{"compound": "orthorhombic La3Ag4Ga4", "space_group": "Immm, #71", "method": "DFT (r2SCAN)", "CIE 1976 lightness": 76, "CIELAB red-green coordinate a*": -2, "CIELAB b*": 7, "C*": 7}
{"compound": "tetragonal ErV2Ga4", "space_group": "I4/mmm, #139", "method": "DFT (r2SCAN)", "abs(CQ) for Ga [MHz]": 25.2, "highest zero-field quadrupole resonance frequency of the Ga nuclei [MHz]": 12.6}
{"compound": "hexagonal ZrBe2", "space_group": "P6/mmm, #191", "method": "DFT (r2SCAN)", "avg. Bader vol. (Zr) [Å³]": 15.3, "avg. Bader vol. (Be) [Å³]": 8.5}
{"compound": "tetragonal CuPtTaO6", "space_group": "P4_2nm, #102", "method": "DFT (r2SCAN)", "magnetic moment per atom [Bohr magnetons per atom]": 0.00}
{"compound": "orthorhombic YMnGa2", "space_group": "Cmcm, #63", "method": "DFT (r2SCAN)", "electric field gradient Vzz at Ga [×10²¹ V/m²]": 5.69, "ηQ(Ga)": 0.25, "abs(CQ) for Ga [MHz]": 23.5, "highest zero-field quadrupole resonance frequency of the Ga nuclei [MHz]": 11.9}
{"compound": "rhombohedral CuScS2", "space_group": "R3m, #160", "method": "hybrid DFT (HSE06)", "calculated band gap [eV]": 1.62, "experimental value": "CuScS2 (P3m1): band gap 2.05 eV (powder, diffuse reflection spectroscopy)"}
{"compound": "Mg4AuBi", "space_group": "P4/mmm", "method": "DFT (r2SCAN)", "abs(CQ) for Bi [MHz]": 169, "highest zero-field quadrupole resonance frequency of the Bi nuclei [MHz]": 28.2}
{"compound": "tetragonal LaMg2Al2", "space_group": "I4/mmm, #139", "method": "DFT (r2SCAN)", "C11 [GPa]": 92.3, "C12 [GPa]": 34.8, "C13 [GPa]": 34.5, "C33 [GPa]": 99.4, "C44 [GPa]": 50.6, "C66 [GPa]": 46.4}